Simulation summary

GGA-PBEsol gives monoclinic La2Cr2C3 (C2/m) a volume of 14.7 Å3/atom.

HLE16 gives tetragonal K2HgTiSe4 (I-42m) a ⟨ε_∞⟩ of 5.057 and an orientationally averaged refractive index in the long-wavelength limit of 2.249.

DFT-LDA gives tetragonal ScPd6Te (P4/mmm) a density of states N(E) averaged over approximately E_F ± 0.2 eV of 0.570 states/eV per atom.

SevenNet-l3i5 (machine-learned potential) predicts that tetragonal Sr4PbSe5 (I4/mmm) has a Voigt–Reuss–Hill shear modulus of 20.76 GPa, a Hill Young's modulus E_H of 53.37 GPa, a single-crystal elastic constant C11 of 68.44 GPa, a single-crystal elastic constant C12 of 38.08 GPa, a single-crystal elastic constant C13 of 18.30 GPa and a single-crystal elastic constant C33 of 86.92 GPa.

TM predicts that Ca2Y3TiO8 (Cm) has a density of states N(E) averaged over approximately E_F ± 0.4 eV of 0.130 states/eV per atom.

GGA-PBEsol gives orthorhombic Hf2IrPtCu2Al2 (Fmm2) a volume of 15.4 Å3/atom.

r²SCAN gives Heusler MnCo2Ge (+1.6% biaxial strain in the (001) plane) a 589 nm reflectivity of 43.02 %, a refractive index n (λ = 193 nm) of 1.960 and an extinction coefficient κ (λ = 193 nm) of 1.735.

HSE06+D3 gives triclinic C4H5F3O3 (P-1) (at 6 GPa) a volume of 7.8 Å3/atom. In the lab, C4H5F3O3 (P-1) at ambient pressure shows a volume of 9.98 Å³/atom (100 K, diffraction).

GGA-PBEsol gives tetragonal Cr2C (I4/mcm) (on the lattice of Cr2B) a mean nearest-neighbour distance of 2.147 Å and an average distance from the C site to its 10 nearest neighbors of 2.153 Å.

MACE-MPA-0 (machine-learned potential) predicts that Pt6SiSb (P4/mmm) has a softest optical mode frequency at q = 0 (negative if unstable) of -127.9 cm^-1.

r²SCAN predicts that tetragonal ScNi6Bi (P4/mmm) has a crystal density of 9.694 g/cm³, a mean nearest-neighbour distance of 2.585 Å, a lattice constant a of 5.256 Å, a unit-cell parameter c of 3.758 Å and an average distance from the Ni site to its 12 nearest neighbors of 2.638 Å.

HSE12 predicts that monoclinic ordered Hf0.25Zr0.75Si2 (Cm) (Imm2 order) has a calculated band gap of 0.00 eV.

GGA-PBEsol predicts that RbOsF6 (R-3m) has a single-crystal elastic constant C44 of 4.76 GPa, a largest single-site spin moment (m_max) of 2.074 μB, a ν (Hill average) of 0.308, a longitudinal sound velocity v_l (polycrystalline) of 2.351 km s⁻¹, a polycrystalline transverse sound velocity of 1.238 km s⁻¹ and a Θ_D (elastic) of 161.5 K.

vdW-DF-C09 gives monoclinic Na2YBiTe4 (P2/m) (remark: doubtful: it includes the strain energy of another functional's geometry) a formation energy from the elements of -0.97 eV per atom.

r²SCAN predicts that Mn2CoPt2Pd3 (Amm2) (at 5 GPa) has a calculated band gap of 0.00 eV.

r2SCAN+SOC predicts that L12 FePd3 (at 7.5 GPa) has a net magnetic moment μ of 1.10 μB per atom. Experiment gives FePd3 (Pm-3m) at ambient pressure a saturation moment per atom of 1.09 μB (experimental moment per formula unit).

HSE06+D3 gives triclinic C4H6N2Te4 (P-1) (at 1 GPa) a volume of 15.4 Å3/atom.

r²SCAN predicts that tetragonal Be2CuInTe4 (I-42m) has a m_e* of 0.34 m_e.

BEEF-vdW predicts that rhombohedral ordered SnPbS0.5Se0.5Te (R3m) has a calculated band gap of 0.16 eV.

DFT-LDA gives trigonal TiTa2S2Se4 (P3m1) a density of states N(E) averaged over approximately E_F ± 0.2 eV of 0.728 states/eV per atom.

PBEsol+DMFT predicts that tetragonal PrFeSi (P4/nmm) has a largest long-lived d-shell local moment in the paramagnetic state of 0.276 μB, a highest instantaneous on-site magnetic moment of the d electrons of 1.716 μB and a quasiparticle mass enhancement factor m*/m_b of 1.257.

r2SCAN+D3(BJ) gives monoclinic C6H4BBrO2 (C2/c) (-0.75% biaxial strain in the (001) plane) (remark: doubtful) a directional harmonic mean hole mass ⟨1/m_h*⟩⁻¹ of 2.796 m_e.

GGA-PBEsol predicts that tetragonal FePt4Pd4 (I4/mmm) has a formation energy from the elements of -0.11 eV per atom.

HSE06+BSE gives tetragonal Na2AlH5 (P4/mmm) a median optical excitation energy of 5.476 eV.